DFT results

[r²SCAN+U] CaNiP2O7 (P-1): net magnetic moment = 0.0 μB per atom
[r²SCAN+U] orthorhombic ScNpO₄ (Cmmm): net magnetic moment = 0.0 μB per atom
[r²SCAN] CsTlRuF6 (Imm2): net magnetic moment = 0.0 μB per atom
[r²SCAN+rVV10] monoclinic Ba₃GaI₂ (C2/m): net magnetic moment = 0.0 μB per atom
[r²SCAN+rVV10] orthorhombic TlCuNpSe₃ (Cmcm): net magnetic moment = 0.0 μB per atom
[r²SCAN+U] LaMn3Ti4O12 (Im-3): net magnetic moment = 0.8 μB per atom
[r²SCAN+rVV10] monoclinic AgHgCl₄ (P2₁/c): net magnetic moment = 0.0 μB per atom
[r²SCAN] orthorhombic Cs₂AgF₄ (Cmce): net magnetic moment = 0.1 μB per atom [measured: saturation moment per atom 0.1143 μB (K2NiF4-type layered perovskite, powder, 5 K, field-magnetization scan)]
[r²SCAN] La2GaSn (P21/m): net magnetic moment = 0.3 μB per atom
[r²SCAN+rVV10] C12H12Cu3N8 (P-1): net magnetic moment = 0.0 μB per atom
[r²SCAN+U] triclinic TiW₃(PO₄)₆ (P1): net magnetic moment = 0.0 μB per atom
[r²SCAN] orthorhombic V₅Ni (Cmmm): net magnetic moment = 0.0 μB per atom